Calculated properties

Formula; Symmetry; Case; Method; Remark; Cell volume per atom [Å³ per atom]; observed
Cr3Ge; Pm-3m; -; GGA-PBE; -; 12.3; -
LiScS2; P3m1; (0001)-plane biaxial strain: +2%; SevenNet-0+D3(BJ) (machine-learned potential); -; 20.5; -
ordered Nb0.5Ta2.5ZrSi2; Cmm2; -; MACE-MPA-0 (machine-learned potential); -; 16.9; -
Ba2HfO4; I4/mmm; -; GGA-PBEsol; -; 16.5; -
Si2CGe; P-6m2; -; DFT-LDA; -; 19.2; -
Na2ZnBr4; Pnma; (001)-plane biaxial strain: -2.25%; GGA-PBEsol; -; 28.6; unstrained Na2ZnBr4 (Pnma): volume 29.81 Å³/atom (diffraction)
ZrRuN2; R-3m; (0001)-plane biaxial strain: +1%; GGA-PBE; -; 10.8; -
MoB2; P6_3/mmc; P = 4 GPa; PW91; -; 9.1; MoB2 (P6/mmm) at ambient pressure: volume 8.14 Å³/atom (diffraction)
MoTe4Br; P-1; at 1 GPa; MACE-MPA-0+D3(BJ) (machine-learned potential); doubtful; 27.4; -
MoP; P6_3/mmc; -; MACE-MPA-0 (machine-learned potential); -; 14.2; MoP (P-6m2): volume 14.35 Å³/atom (diffraction)
Ga3AlN4; P3m1; -1.6% uniaxial strain along [0001]; GGA-PBEsol; -; 11.0; -
Ti2Sn3O10; Cmmm; -; r²SCAN; -; 11.4; -
Ag4CuInSn2; Pm; -; PET-OMat-S (machine-learned potential); -; 20.0; -
In3Sn; Cmmm; (010)-plane biaxial strain: -1.5%; r²SCAN; -; 26.2; -
WNb3O8; Pmmm; -; GGA-PBE; -; 11.8; -
ordered Ge0.5Si0.5O2; Cmmm; -; r²SCAN; -; 8.5; -